DFT results

Zr3GeN2 (P63/mmc), neutral N-on-Ge antisite, 36-atom cell, from the pure elements
functional: r2SCAN+SOC
remark: doubtful: it includes the strain energy of another functional's geometry
formation enthalpy: 0.98 eV

NbPt3 (Pmmn)
functional: PET-OMat-S (machine-learned potential)
cell volume per atom: 16.0 Å³ per atom
measured: NbPt3 (P21/m): volume 15.35 Å³/atom (diffraction)

Zr6IrTeSe (P-62c)
functional: r²SCAN
cell volume per atom: 21.0 Å³ per atom

Fr2PoCl4Br2 (I4/mmm, no. 139), neutral Br vacancy (V_Br), 36-atom supercell
functional: B1WC
remark: doubtful
calculated widest gap in the density of states around E_F: 1.626 eV

Nb2HfSi2 (P4/mbm, no. 127), (100) slab, thickness t = 6.8 Å
functional: MS0
work function: 4.01 eV

InAlGa2TeSeS2 (Cm, no. 8)
functional: r2SCAN+D3(BJ)
remark: doubtful: it includes the strain energy of another functional's geometry
excess enthalpy over a mechanical mixture of P3m1 Ga2AlInSe2S2 and P3m1 Ga2AlInTe2S2: 1.851 meV atom⁻¹

Au3Ge2 (P-1, no. 2)
functional: PBEsol
cell volume per atom: 18.4 Å³ per atom

Zn3CdS2Se2 (Pm, no. 6), neutral S on the Cd site (S_Cd), 32-atom supercell
functional: HSE06
calculated widest gap in the density of states around E_F: 2.216 eV
calculated electronic gap between occupied and empty levels: 2.216 eV

SrMgRh2Ge2 (P4mm), Sn substituting for Ge (site 1 of 2), 1 in 8
functional: r²SCAN
length of lattice vector a: 4.123 Å
lattice parameter c: 7.426 Å
average bond length at the dopant site (4 nearest neighbors): 2.669 Å
volumetric strain based on volume per atom: 2.218 %

Ru2CsAs2 (I4/mmm, no. 139)
functional: r²SCAN
N(E) within ~0.2 eV of E_F: 0.640 states/eV per atom

CdMgSTe (R3m, no. 160), (11-20) slab, thickness t = 6.5 Å
functional: AM05
EA: 3.29 eV

Al3PtHf3Ge2 (P-62m, no. 189), (10-10) slab, thickness t = 17.6 Å
functional: r²SCAN
N(E) within ~0.2 eV of E_F: 0.519 states/eV per atom